Within DFT (LDA), Cd2Pb3S3Se2 in Imm2 is found to have a hole eff. mass (directional harmonic avg.) of 1.629 m_0.
Within DFT-PBEsol, Bi2 Cr1 Ga2 in Ibam is found to have an enthalpy of formation of 0.08 eV/atom.
Within DFT-PBEsol, Al4 Mn1 Pd2 in R3̄m (opposite spins on successive (101̄1) layers) is found to have an atomic volume of 14.8 A^3/atom.
Within PET-OMat-S (machine-learned potential), Hf1 N4 V2 Zr1 in R3m is found to have a single-crystal elastic constant C44 of 151.8 GPa, a VRH Poisson's ratio of 0.274, an aggregate compressional wave velocity VP of 6.918 km/s, a vt (polycrystal) of 3.858 km/s and a θD^el of 586.0 K.
Within MACE-MPA-0 (machine-learned potential), Pd1 Y8 in P6̄2m (-1.6% biaxial strain parallel to (0001)) is found to have an atomic volume of 29.7 A^3/atom.
Se (elemental selenium) in P2₁ was studied in r²SCAN+D3(BJ), where its electron effective mass m* equals 0.92 m_0.
Within r²SCAN+D3(BJ), Cu3 S5 Se1 Y3 in P31m (remark: doubtful: it includes the strain energy of another functional's geometry) is found to have an enthalpy of formation of -1.63 eV/atom.
Within revM11, Se1 Te2 in P6₃mc (uniaxial strain ∥ [0001]: -1.5%) is found to have a computed band gap of 4.25 eV.
L10 CoPt (uniaxial strain ∥ [001]: +1%, transverse dimensions constant) was studied in optB88-vdW, where its magnetic moment per atom equals 1.09 μ_B/atom. In the lab, unstrained CoPt (P4/mmm) shows a net moment of 1.2 μB/atom.
Ca1 Mg1 O10 Ta4 in Amm2 was studied in DFT-r2SCAN, where its atomic volume equals 14.9 A^3/atom.
Within SCAN+rVV10, Cd1 O2 Sn1 in Pmm2 (under 8 GPa) is found to have a computed minimum direct band gap of 0.849 eV.
Within TASK, Hg1 Mg1 Te2 in Aem2 is found to have a computed band gap of 1.65 eV.
Within DFT-PBEsol, Fe₃B (triiron boride) in Pnma (-1% biaxial strain parallel to (010)) is found to have a maximum first-shell bond length around iron of 2.092 angstrom and a strain component in the direction normal to (010) of 0.935 %.
Ag1 F4 La1 in P4/mmm was studied in DFT-PBEsol, where its bulk elastic modulus equals 75 GPa.
CsMnBr3 in Pm-3m was studied in GAM, where its magnetic moment per atom equals 0.00 μ_B/atom.
Within EAM (force field), Cu3 Pd4 Pt1 in Pmmm is found to have a G_VRH of 52.19 GPa, a Young's modulus E in the Hill approximation of 141.6 GPa, a VRH Poisson's ratio of 0.357, an aggregate compressional wave velocity VP of 4.358 km/s, a vt (polycrystal) of 2.058 km/s and a θD^el of 288.4 K.
Within DFT-r2SCAN, hexagonal dicerium trioxide is found to have a magnetic moment per atom of 0.40 μ_B/atom.
Within HSE06+D3(BJ), CH₇Ga₃O in P1̄ is found to have a computed band gap of 3.69 eV.
Ca1 Se2 Y1 in Imma was studied in DFT-PBEsol, where its density of states within about 0.4 eV of the Fermi energy equals 0.316 states/eV per atom and its relative energy E_rel (reference: P4/mmm ordering) equals -1.583 meV atom⁻¹.
Na1 Nb1 O6 Sr1 Ti1 in F4̄3m was studied in DFT-r2SCAN, where its electron effective mass m* equals 0.51 m_0.
La6Cu2ZnAg3 in I4mm (on the lattice of Y6Cu2ZnAg3) was studied in DFT-HSE06, where its computed band gap equals 0.00 eV.
Within v2-sregTM, As4 Bi1 La5 in I4/mmm (uniaxial strain ∥ [110]: -2%) is found to have a density of states within about 0.2 eV of the Fermi energy of 0.076 states/eV per atom.
Os2 Sn1 Zr1 in Fm3̄m was studied in WC, where its electron effective mass m* equals 0.56 m_0.
Pt1 Zn8 in I4/mmm was studied in SOGGA11, where its computed band gap equals 0.00 eV.